How well do first-principles methods describe La3Ga4Cl (I4/mcm)?

Volume: calculated: r2SCAN 23.98 Å³/atom; PBE 24.18 Å³/atom | expt.: 23.85 Å³/atom (293 K, diffraction)
Lattice constant c: calculated: r2SCAN 11.43 Å | expt.: 11.363 Å (293 K, diffraction)
Lattice constant a: calculated: r2SCAN 8.195 Å | expt.: 8.195 Å (293 K, diffraction)